Computed values

compound & symmetry & system & functional & remark & result & measured \\
\hline
GeSi$_{2}$C$_{2}$ & R3m & at 4.5 GPa & rev-vdW-DF2 & - & density of states within about 0.2 eV of the Fermi level 0.208 states/eV per atom & - \\
GaAlN2 & P3m1 & +2% biaxial strain in the (0001) plane, other dimensions held & PBE+D3 & - & energy relative to the unstrained cell 12.49 meV/atom; mean in-plane stress, positive in tension 8.845 GPa & - \\
Co$_{2}$NiSi$_{6}$ & Cmcm & - & PBE & - & volume 13 Å³/atom & - \\
NbWS$_{4}$ & - & two-dimensional crystal & r²SCAN & - & work function 6.0 eV & - \\
CsHgSbSe$_{3}$ & Cmc2$_{1}$ & -2% isotropic strain within the (100) plane & PBE0@PBE & - & calculated smallest direct gap 2.372 eV & unstrained CsHgSbSe3 (Cmcm): band gap = 1.6 eV (powder, diffuse reflectance) \\
Rb$_{2}$SnPbI$_{6}$ & P4/mmm & - & PBEsol & - & volume 47 Å³/atom & - \\
VSSe & - & two-dimensional crystal, strained -1% along both in-plane axes & HSE06 & doubtful & ionization energy 6.7 eV & - \\
AlGa5Se6 & - & sheet, +1.5% biaxial strain in its plane & PBE & without LO-TO splitting & highest zone-center phonon frequency 374 cm-1 & - \\
Sn$_{3}$PtSe$_{8}$ & C2/m & biaxially strained by +1% in the (001) plane, cell otherwise fixed & HSE06@PBE & - & calculated smallest direct gap 1.347 eV & - \\
Li$_{4}$BaMgSi$_{2}$ & Pmm2 & - & PBEsol & - & longest distance from Mg to its first shell of neighbours 3.448 Å & - \\
NbW$_{2}$Mo & P2/m & - & PBEsol & - & density of states within about 0.2 eV of the Fermi level 0.421 states/eV per atom; mean Fermi velocity 7.721 10⁵ m/s & - \\
Fe$_{3}$Sb & Pm-3m & - & PBEsol & - & lowest optical phonon at the zone centre (negative if imaginary) 108.4 cm⁻¹ & - \\
MoReTe$_{4}$ & P-6m2 & - & PBE & - & net magnetic moment 0.1 μB/atom & - \\
ordered CdS$_{0.6}$Se$_{0.4}$ & R3m & at 4 GPa & mBJ & - & mean electron effective mass 0.22 m_e & - \\
ordered W$_{0.5}$Mo$_{0.5}$N & P6$_{3}$/mmc & -0.75% isotropic strain within the (0001) plane & PBE & - & lattice constant a 2.833 Å; lattice constant c 11.57 Å; density 12.71 g/cm³; mean distance to the nearest neighbour 2.172 Å; shortest distance from N to its first shell of neighbours 2.159 Å; longest distance from N to its first shell of neighbours 2.209 Å & - \\
CuGaBr$_{4}$ & C2/m & - & HSEsol & - & calculated band gap 1.6 eV & - \\
Sn6SSe3Te2 & P3m1 & - & PBEsol & - & formation energy -0.4 eV/atom & - \\
LuScMn4O8 & C2/m & - & r²SCAN & not the ground state & density of states within about 0.4 eV of the Fermi level 0.231 states/eV per atom; spin polarisation near the Fermi level 99.96 %; largest spin moment on one atom 3.675 μB & - \\
CdGe2SnTe5 & P3m1 & - & LDA & - & density of states within about 0.2 eV of the Fermi level 0.595 states/eV per atom & - \\
NbTa$_{2}$ & P-3m1 & - & PBEsol & - & density of states within about 0.2 eV of the Fermi level 1.298 states/eV per atom; mean Fermi velocity 3.925 10⁵ m/s & - \\
Fe$_{14}$CoNi & Cmmm & -1% isotropic strain within the (001) plane & EAM (force field) & - & energy relative to the unstrained cell 2.517 meV/atom; mean in-plane stress, positive in tension -3.531 GPa & - \\
Co$_{2}$FeAl & Fm-3m & ε_[001] = +1%, uniaxial & PBE & - & volume 12 Å³/atom & - \\
Li6SiCrO8 & Pm & - & PBE & doubtful & mean distance from the Cr site to its 4 nearest neighbours 1.660 Å & - \\
Hg4SSe2Te & P3m1 & - & SevenNet-0 (machine-learned potential) & - & formation energy -0.2 eV/atom & - \\